Calculated properties

r²SCAN run on monoclinic Ag4SiGeTe6 (space group Cm) finished: ΔEf = -0.08 eV per atom
PBEsol run on tetragonal Nb4W (space group I4/m), -0.75% biaxial strain in the (001) plane finished: cell parameter along the c axis = 3.203 Å, density ρ = 10.88 g/cm^3, nearest-neighbor distance averaged over all atoms = 2.773 Å, smallest first-neighbour distance of niobium = 2.762 Å, longest center-to-vertex distance in the Nb coordination polyhedron = 3.315 Å, (001) out-of-plane strain = 0.891 %
PBEsol run on rhombohedral InGa4Al3N8 (space group R3m) finished: volume per atom = 11.5 Å³/atom
r2SCAN+D3(BJ) run on Ga4Al4TeSe7 (space group P3m1), -1% uniaxial strain along [11-20] finished: energy difference ΔE with respect to the unstrained lattice = 0.741 meV/atom, tension-positive uniaxial stress = -0.942 GPa
HSE06 run on orthorhombic In4AlPAs4 (space group Imm2) finished: calculated energy band gap = 0.87 eV
PBEsol run on tetragonal Nb2W (space group I4/mmm) finished: DOS near EF (about ±0.2 eV) = 0.959 states/eV per atom, Fermi velocity averaged over the Fermi surface = 5.405 10⁵ m/s
HSE06 run on tetragonal germanium disulphide (space group P42/mnm) finished: volume per atom = 20.2 Å³/atom; vs observed: GeS2 (I-42d): volume = 22.88 Å³/atom (diffraction)
HSE06+BSE run on orthorhombic CsKCaBrI3 (space group Imm2), on the lattice of CsRbCaBrI3 finished: lowest direct exciton binding energy = 0.726 eV, lowest optically allowed excitonic transition energy = 4.051 eV, refractive index n at 589 nm with electron-hole interaction = 1.976